Simulation summary

Q: What does GGA-PBEsol give for hexagonal yttrium(III) oxide (space group P3̄m1) (+1% (0001) biaxial strain, out-of-plane dimension fixed)?
A: The effective mass of electrons is 0.79 m0.

Task: estimate the GGA-PBE result for Pb₂ZrSnSe₆ (space group Cm).
Answer: effective mass of electrons 0.59 m0

Task: estimate the GGA-PBEsol result for AgP₂ (silver diphosphide) (space group P2₁/c) (+2% (001) biaxial strain, out-of-plane dimension fixed) (remark: doubtful).
Answer: effective mass of electrons 0.37 m0

Task: estimate the GGA-PBEsol result for defect chalcopyrite cadmium selenogallate (biaxially strained by +3% in the (001) plane).
Answer: effective mass of electrons 0.13 m0
When unstrained CdGa2Se4 (I-4) is measured, the electron mass is 0.14 m_e (single crystal, 13 K, analysis of measured exciton spectra).

Q: What does GLLB-SC give for Ga5AlP6 (space group Cm) (+1% biaxial strain in the (001) plane) (remark: doubtful)?
A: The effective mass of electrons is 0.35 m0.

Q: What does LDA give for Sb₂SSeTe (space group R3m) (biaxially strained by +0.75% in the (0001) plane)?
A: The effective mass of electrons is 0.23 m0.

Task: estimate the optB88-vdW result for BaCaTi₂O₆ (space group Fm3̄m) (biaxially strained by +0.75% in the (111) plane) (remark: doubtful: the result may have an error that comes from the set-up or the analysis).
Answer: effective mass of electrons 0.58 m0

Task: estimate the GGA-PBE result for Ga₂AlP₂Sb (space group Imm2) (biaxially strained by -2.25% in the (001) plane) (remark: doubtful).
Answer: effective mass of electrons 0.21 m0

Task: estimate the r2SCAN+rVV10 result for GeSn₂ZnO₄ (space group Imm2) (under 3 GPa pressure).
Answer: effective mass of electrons 0.32 m0

Task: estimate the GGA-PBEsol result for ordered Ge₀.₁Si₀.₉ (space group R3m) (biaxially strained by +3% in the (0001) plane) (remark: doubtful: the gap is so narrow that the bands may be inverted).
Answer: effective mass of electrons 0.31 m0

Q: What does LDA give for AlInGa6As8 (space group I-42m) (-1% uniaxial strain along [100])?
A: The effective mass of electrons is 0.04 m0.

Task: estimate the GGA-PBE result for CdZnSSe (space group Pmm2) (under 0.5 GPa pressure).
Answer: effective mass of electrons 0.11 m0

Q: What does r2SCAN+D3(BJ) give for Al₃P₂As (space group P3m1)?
A: The effective mass of electrons is 0.32 m0.

Task: estimate the LAK result for scotlandite (lead sulphite) (remark: doubtful).
Answer: effective mass of electrons 0.71 m0

Task: estimate the GGA-PBE result for LiAlTi₂O₆ (space group Pmm2) (remark: doubtful).
Answer: effective mass of electrons 2.12 m0

Task: estimate the PBE+D3(BJ) result for 2H-tungsten(IV) selenide (space group P6₃/mmc) (biaxially strained by -3% in the (0001) plane).
Answer: effective mass of electrons 0.37 m0